Simulation summary

Formula; Symmetry; System; Theory; Remark; Result; experiment
MgLaPt(100) surface; P4/nmm, no. 129; 4.2 Å thick film; r2SCAN meta-GGA; -; E_surf 0.75 J m⁻²; -
MgCoGa2; P21/c, no. 14; -; DFT (PBEsol); -; "D(E) averaged from about 0.4 eV below to about 0.4 eV above E_F 0.386 states/eV per atom; Voigt–Reuss–Hill shear modulus 58.94 GPa; Hill-averaged Young's modulus 148.3 GPa; VRH Poisson's ratio 0.258; longitudinal wave velocity of the polycrystalline aggregate 5.373 km/s; polycrystalline transverse sound velocity 3.067 km/s"; -
TaAu4(110) surface; I4/mmm, no. 139; 8.2 Å thick film; r2SCAN meta-GGA; -; work function Φ 4.76 eV; -
RbNaMgO2; -; (001) film, about 9 Å thick (on the ordered crystal's own axes); HSE06 hybrid DFT; -; calculated bandgap energy 2.87 eV; -
Mg4RhNi; P4/mmm; (110) surface, 6.6 Å film; r2SCAN meta-GGA; doubtful; D(E) averaged from about 0.2 eV below to about 0.2 eV above E_F 0.579 states/eV per atom; -
TaZn8(100) surface; I4/mmm, no. 139; 8.2 Å thick film; WC; -; D(E) averaged from about 0.2 eV below to about 0.2 eV above E_F 0.451 states/eV per atom; -
V8Co; I4/mmm, no. 139; neutral cobalt antisite on the vanadium site (next to 1 Co and 13 V), cell size N_atoms = 27; r2SCAN meta-GGA; -; "average outward breathing displacement of the defect's nearest neighbours -0.018 Å; maximum atomic displacement in the host lattice 0.032 Å"; -
Ag2SeO3; P21/c; P substituting for O (site 3 of 3), 4.17% P; r2SCAN meta-GGA; -; "calculated largest gap near E_F 1.560 eV; calculated electronic gap between occupied and empty levels 0.179 eV"; undoped Ag2SeO3 (P21/c): band gap 3.72 eV (powder, diffuse reflectance)
triiron silicide (Fe3Si); P63/mmc, no. 194; (0001) facet, 4.1 Å thick film; v2-sregTM; -; work function Φ 4.95 eV; -
CuSiAsS(11-20) surface; R3m, no. 160; 3.8 Å thick film; DFT-LDA; -; electron affinity 4.28 eV; -
Sr3Zn8Ga3; P-1, no. 2; neutral vacant zinc site (8-fold site), 28-atom host supercell, chemical potentials taken from the elemental phases; HSE06 hybrid DFT; doubtful: it includes the strain energy of another functional's geometry; formation energy E_f 0.94 eV; -
delafossite silver aluminum oxide; R-3m, no. 166; tantalum incorporated on the silver sublattice, 1/7 substitution; DFT (PBEsol); doubtful: differences from other cells or methods may come from unequal k-meshes, smearings or other settings; maximum local spin moment 0.567 μ_B; -
Rb2MnI6; Fm-3m; -; r2SCAN+rVV10; -; V/N 38.6 Å³/atom; -
InAl3As2Sb2; R3m, no. 160; -; r2SCAN+D3(BJ)-ATM; -; heat of formation -0.34 eV/atom; -
Mg2Zn6S7Se; Cm, no. 8; neutral vacant magnesium site (site 1 of 2), 32-atom host supercell, chemical potentials taken from the elemental phases; r2SCAN+rVV10; doubtful: it includes the strain energy of another functional's geometry; formation energy E_f 6.00 eV; -
MoRu3Al2; P4/mmm, no. 123; germanium incorporated on the aluminum sublattice, 1/8 substitution; HSE06 hybrid DFT; -; substitution energy E_sub 0.77 eV; -
delafossite copper gallium oxide; -; palladium incorporated on the copper sublattice, 25% Pd substitution; AM05; doubtful; "cell spin magnetic moment 0.000 μ_B; maximum local spin moment 0.000 μ_B"; -
TiTaNb6; Amm2, no. 38; -; r2SCAN+SOC; -; D(E) averaged from about 0.4 eV below to about 0.4 eV above E_F 1.373 states/eV per atom; -
MgZn3S3Te; Pm, no. 6; -; r2SCAN meta-GGA; -; "unit-cell parameter a 6.546 Å; b-axis length 3.990 Å; length of lattice vector c 6.894 Å"; -
FrMnO6At; P312, no. 149; neutral manganese interstitial, cell size N_atoms = 27; BEEF-vdW; not the ground state; "cell spin magnetic moment 12.07 μ_B; maximum local spin moment 4.494 μ_B"; -
CaNiSi2; -; film with its surfaces parallel to the (11-20) planes, about 8 Å thick, orientation given in the ordered crystal's axes, with barium in place of the outermost calcium; SG4; -; calculated bandgap energy 0.00 eV; -
LiNbO3-type magnesium metatitanate; R3c, no. 161; tungsten incorporated on the magnesium sublattice, 1/8 substitution; r2SCAN meta-GGA; doubtful: the result may have an error that comes from the set-up or the analysis; maximum local spin moment 1.009 μ_B; -
sodium hexafluorostannate (Na2SnF6); P-31m, no. 162; lead incorporated on the sodium sublattice, 1/6 substitution; HSE06 hybrid DFT; -; "calculated largest gap near E_F 5.415 eV; calculated electronic gap between occupied and empty levels 0.000 eV"; -
Cs2Rb2OBr2; I4/mmm; neutral Br vacancy, 35-atom cell; r2SCAN+D3(BJ)-ATM; -; "cell spin magnetic moment 1 μ_B; maximum local spin moment 0.013 μ_B"; -
Tl2ZnI4; P21, no. 4; neutral vacant zinc site, cell size N_atoms = 28; DD-RSH-CAM; -; "calculated largest gap near E_F 2.215 eV; calculated electronic gap between occupied and empty levels 2.011 eV"; -
AgSnInSe3; Cmcm, no. 63; copper incorporated on the tin sublattice, 1/6 substitution; r2SCAN meta-GGA; -; "calculated largest gap near E_F 0.663 eV; calculated electronic gap between occupied and empty levels 0.000 eV"; -
MgNi2; Fd-3m, no. 227; manganese incorporated on the nickel sublattice, 1/16 substitution; HSEsol; doubtful; cell spin magnetic moment 12.42 μ_B; -
Pb2STe(11-20) surface; R3m, no. 160; 12.8 Å thick film; r2SCAN meta-GGA; -; electron affinity 3.43 eV; -
Ta4V3; P6/mmm, no. 191; neutral tantalum antisite on the vanadium site, cell size N_atoms = 28; HSE06 hybrid DFT; -; D(E) averaged from about 0.4 eV below to about 0.4 eV above E_F 0.680 states/eV per atom; -
TiCo6Al; P4/mmm; neutral Co vacancy (next to 8 Co and 4 Ti), 32-atom cell; DFT (PBEsol); -; "D(E) averaged from about 0.4 eV below to about 0.4 eV above E_F 1.290 states/eV per atom; spin polarisation of the electronic states near the Fermi level -58.47 %; cell spin magnetic moment 23.96 μ_B; maximum local spin moment 1.444 μ_B"; -
TiRhPtAu(100) surface; I-4m2, no. 119; 7.9 Å thick film; DFT (PBEsol); -; E_surf 2.31 J m⁻²; -
Pd2SnTe3Se3; Cm, no. 8; neutral palladium antisite on the selenium site (next to 3 Pd), 27-atom host supercell, chemical potentials taken from the elemental phases; SOGGA; doubtful: it includes the strain energy of another functional's geometry; formation energy E_f 0.34 eV; -